At the the learned potential PET-MAD, at its own relaxed structure and not DFT's level, SrCaHgAs (No. 129) shows a volume after relaxation with a machine learning potential of 27.33 Å^3/atom, a MLFF-predicted E_form after MLFF relaxation of -0.904 eV atom⁻¹ and a formation energy with respect to competing phases, with relaxations and energies from the same ML interatomic potential of 176 meV atom⁻¹.

At the the learned potential PET-OMATPES, at its own relaxed structure and not DFT's level, CdNiC₂N₂ (No. 157) shows a volume after relaxation with a machine learning potential of 13.81 Å^3/atom.

According to the learned potential PET-MAD, at its own relaxed structure and not DFT's, CaLa₃Tc₄O₁₂ (No. 111) has a volume after relaxation with a machine learning potential of 12.32 Å^3/atom, a MLFF-predicted E_form after MLFF relaxation of -2.423 eV atom⁻¹ and a formation energy with respect to competing phases, with relaxations and energies from the same ML interatomic potential of 129 meV atom⁻¹.

According to the learned potential PET-MAD, at its own relaxed structure and not DFT's, NaPdAs (No. 194) has a volume after relaxation with a machine learning potential of 22.56 Å^3/atom, a MLFF-predicted E_form after MLFF relaxation of -0.450 eV atom⁻¹ and a formation energy with respect to competing phases, with relaxations and energies from the same ML interatomic potential of 109 meV atom⁻¹.

At the the learned potential PET-MAD, at its own relaxed structure and not DFT's level, RbPbCl₃ (No. 38) shows a volume after relaxation with a machine learning potential of 30.13 Å^3/atom, a MLFF-predicted E_form after MLFF relaxation of -1.716 eV atom⁻¹ and a formation energy with respect to competing phases, with relaxations and energies from the same ML interatomic potential of 52 meV atom⁻¹.

At the the learned potential PET-OMATPES, at its own relaxed structure and not DFT's level, ThFeCoAs₂ (No. 129) shows a volume after relaxation with a machine learning potential of 16.15 Å^3/atom, a MLFF-predicted E_form after MLFF relaxation of -0.665 eV atom⁻¹ and a formation energy with respect to competing phases, with relaxations and energies from the same ML interatomic potential of 185 meV atom⁻¹.

According to the learned potential PET-OMATPES, at its own relaxed structure and not DFT's, Ba2CoVO6 (P4bm) has a volume after relaxation with a machine learning potential of 12.50 Å^3/atom, a MLFF-predicted E_form after MLFF relaxation of -2.519 eV atom⁻¹ and a formation energy with respect to competing phases, with relaxations and energies from the same ML interatomic potential of 150 meV atom⁻¹.

At the the learned potential PET-OMATPES, at its own relaxed structure and not DFT's level, La₂YNiO₆ (No. 36) shows a volume after relaxation with a machine learning potential of 14.81 Å^3/atom, a MLFF-predicted E_form after MLFF relaxation of -3.058 eV atom⁻¹ and a formation energy with respect to competing phases, with relaxations and energies from the same ML interatomic potential of 86 meV atom⁻¹.

According to the learned potential PET-OMATPES, at its own relaxed structure and not DFT's, Na₂PbFeO₅H (No. 12) has a volume after relaxation with a machine learning potential of 11.55 Å^3/atom, a MLFF-predicted E_form after MLFF relaxation of -1.417 eV atom⁻¹ and a formation energy with respect to competing phases, with relaxations and energies from the same ML interatomic potential of 27 meV atom⁻¹.

According to the learned potential PET-OMATPES, at its own relaxed structure and not DFT's, CoSnO4H2 (Pc) has a volume after relaxation with a machine learning potential of 10.00 Å^3/atom, a MLFF-predicted E_form after MLFF relaxation of -1.326 eV atom⁻¹ and a formation energy with respect to competing phases, with relaxations and energies from the same ML interatomic potential of 44 meV atom⁻¹.

According to the learned potential PET-OMATPES, at its own relaxed structure and not DFT's, UNi2As2 (P4/nmm) has a volume after relaxation with a machine learning potential of 16.15 Å^3/atom, a MLFF-predicted E_form after MLFF relaxation of -0.665 eV atom⁻¹ and a formation energy with respect to competing phases, with relaxations and energies from the same ML interatomic potential of -13 meV atom⁻¹.

According to the learned potential PET-OMATPES, at its own relaxed structure and not DFT's, Lu₆Y₆Ni₅Ga₂ (No. 44) has a volume after relaxation with a machine learning potential of 23.09 Å^3/atom, a MLFF-predicted E_form after MLFF relaxation of -0.388 eV atom⁻¹ and a formation energy with respect to competing phases, with relaxations and energies from the same ML interatomic potential of 53 meV atom⁻¹.

According to the learned potential PET-MAD, at its own relaxed structure and not DFT's, K₂Si₅O₁₁ (No. 143) has a volume after relaxation with a machine learning potential of 13.72 Å^3/atom, a MLFF-predicted E_form after MLFF relaxation of -2.741 eV atom⁻¹ and a formation energy with respect to competing phases, with relaxations and energies from the same ML interatomic potential of 152 meV atom⁻¹.

According to the learned potential PET-MAD, at its own relaxed structure and not DFT's, YRh₄Al₄ (No. 139) has a volume after relaxation with a machine learning potential of 15.92 Å^3/atom, a MLFF-predicted E_form after MLFF relaxation of -1.030 eV atom⁻¹ and a formation energy with respect to competing phases, with relaxations and energies from the same ML interatomic potential of 68 meV atom⁻¹.

According to the learned potential PET-OMATPES, at its own relaxed structure and not DFT's, Cs₂TlFeO₄ (No. 20) has a volume after relaxation with a machine learning potential of 20.61 Å^3/atom, a MLFF-predicted E_form after MLFF relaxation of -1.372 eV atom⁻¹ and a formation energy with respect to competing phases, with relaxations and energies from the same ML interatomic potential of 15 meV atom⁻¹.

According to the learned potential PET-MAD, at its own relaxed structure and not DFT's, Li₅Cu₂O₆ (No. 71) has a volume after relaxation with a machine learning potential of 10.48 Å^3/atom, a MLFF-predicted E_form after MLFF relaxation of -1.397 eV atom⁻¹ and a formation energy with respect to competing phases, with relaxations and energies from the same ML interatomic potential of 118 meV atom⁻¹.

According to the learned potential PET-OMat, at its own relaxed structure and not DFT's, Rb₂Dy₄O₇ (No. 162) has a volume after relaxation with a machine learning potential of 18.14 Å^3/atom, a MLFF-predicted E_form after MLFF relaxation of -2.975 eV atom⁻¹ and a formation energy with respect to competing phases, with relaxations and energies from the same ML interatomic potential of 70 meV atom⁻¹.

At the the learned potential PET-OMATPES, at its own relaxed structure and not DFT's level, Cs3KNiSe3 (P31c) shows a volume after relaxation with a machine learning potential of 39.71 Å^3/atom, a MLFF-predicted E_form after MLFF relaxation of -1.056 eV atom⁻¹ and a formation energy with respect to competing phases, with relaxations and energies from the same ML interatomic potential of 71 meV atom⁻¹.

At the the learned potential PET-MAD, at its own relaxed structure and not DFT's level, Li₄Cu₅S₅ (No. 160) shows a volume after relaxation with a machine learning potential of 15.88 Å^3/atom, a MLFF-predicted E_form after MLFF relaxation of -0.642 eV atom⁻¹ and a formation energy with respect to competing phases, with relaxations and energies from the same ML interatomic potential of 146 meV atom⁻¹.

At the the learned potential PET-OMATPES, at its own relaxed structure and not DFT's level, Tl5Co2Cl10 (P1) shows a volume after relaxation with a machine learning potential of 30.36 Å^3/atom, a MLFF-predicted E_form after MLFF relaxation of -1.087 eV atom⁻¹ and a formation energy with respect to competing phases, with relaxations and energies from the same ML interatomic potential of 28 meV atom⁻¹.

At the the learned potential PET-MAD, at its own relaxed structure and not DFT's level, Sn₂BF₇ (No. 12) shows a volume after relaxation with a machine learning potential of 15.59 Å^3/atom, a MLFF-predicted E_form after MLFF relaxation of -2.705 eV atom⁻¹ and a formation energy with respect to competing phases, with relaxations and energies from the same ML interatomic potential of 9 meV atom⁻¹. Experimentally, Sn2BF7 (P21/c) has a volume of 16.80 Å³/atom (diffraction).

At the the learned potential PET-OMATPES, at its own relaxed structure and not DFT's level, ScCrNbO₇ (No. 146) shows a volume after relaxation with a machine learning potential of 19.72 Å^3/atom, a MLFF-predicted E_form after MLFF relaxation of -2.550 eV atom⁻¹ and a formation energy with respect to competing phases, with relaxations and energies from the same ML interatomic potential of 65 meV atom⁻¹.

At the the learned potential PET-MAD, at its own relaxed structure and not DFT's level, NaOsB₂O₆ (No. 4) shows a volume after relaxation with a machine learning potential of 11.63 Å^3/atom, a MLFF-predicted E_form after MLFF relaxation of -2.005 eV atom⁻¹ and a formation energy with respect to competing phases, with relaxations and energies from the same ML interatomic potential of 37 meV atom⁻¹.

At the the learned potential PET-OMat, at its own relaxed structure and not DFT's level, NaTb₄Si₃ (No. 162) shows a volume after relaxation with a machine learning potential of 24.81 Å^3/atom, a MLFF-predicted E_form after MLFF relaxation of -0.500 eV atom⁻¹ and a formation energy with respect to competing phases, with relaxations and energies from the same ML interatomic potential of 143 meV atom⁻¹.

At the the learned potential PET-OMATPES, at its own relaxed structure and not DFT's level, MgFeGe (Pnma) shows a volume after relaxation with a machine learning potential of 16.00 Å^3/atom, a MLFF-predicted E_form after MLFF relaxation of -0.092 eV atom⁻¹ and a formation energy with respect to competing phases, with relaxations and energies from the same ML interatomic potential of 114 meV atom⁻¹.

At the the learned potential PET-OMATPES, at its own relaxed structure and not DFT's level, NiMnC₂N₂ (No. 11) shows a volume after relaxation with a machine learning potential of 12.97 Å^3/atom, a MLFF-predicted E_form after MLFF relaxation of 0.069 eV atom⁻¹ and a formation energy with respect to competing phases, with relaxations and energies from the same ML interatomic potential of 285 meV atom⁻¹.

At the the learned potential PET-OMATPES, at its own relaxed structure and not DFT's level, Y₆NiZn₂ (No. 71) shows a volume after relaxation with a machine learning potential of 25.80 Å^3/atom, a MLFF-predicted E_form after MLFF relaxation of -0.260 eV atom⁻¹ and a formation energy with respect to competing phases, with relaxations and energies from the same ML interatomic potential of 25 meV atom⁻¹.

According to the learned potential PET-OMATPES, at its own relaxed structure and not DFT's, MnNi₄Sn (No. 216) has a volume after relaxation with a machine learning potential of 12.62 Å^3/atom, a MLFF-predicted E_form after MLFF relaxation of -0.150 eV atom⁻¹ and a formation energy with respect to competing phases, with relaxations and energies from the same ML interatomic potential of 81 meV atom⁻¹.

At the the learned potential PET-OMATPES, at its own relaxed structure and not DFT's level, CePd₆As (No. 225) shows a volume after relaxation with a machine learning potential of 16.48 Å^3/atom, a MLFF-predicted E_form after MLFF relaxation of -0.452 eV atom⁻¹ and a formation energy with respect to competing phases, with relaxations and energies from the same ML interatomic potential of 157 meV atom⁻¹.

At the the learned potential PET-OMat, at its own relaxed structure and not DFT's level, Li₂PrZrSb₃ (No. 160) shows a volume after relaxation with a machine learning potential of 26.20 Å^3/atom, a MLFF-predicted E_form after MLFF relaxation of -0.717 eV atom⁻¹ and a formation energy with respect to competing phases, with relaxations and energies from the same ML interatomic potential of 92 meV atom⁻¹.

At the the learned potential PET-OMATPES, at its own relaxed structure and not DFT's level, NiPtRh₂O₆ (No. 146) shows a volume after relaxation with a machine learning potential of 10.53 Å^3/atom, a MLFF-predicted E_form after MLFF relaxation of -0.834 eV atom⁻¹ and a formation energy with respect to competing phases, with relaxations and energies from the same ML interatomic potential of 86 meV atom⁻¹.

At the the learned potential PET-MAD, at its own relaxed structure and not DFT's level, LuSb₂S₄I (No. 11) shows a volume after relaxation with a machine learning potential of 28.28 Å^3/atom, a MLFF-predicted E_form after MLFF relaxation of -0.935 eV atom⁻¹ and a formation energy with respect to competing phases, with relaxations and energies from the same ML interatomic potential of 23 meV atom⁻¹.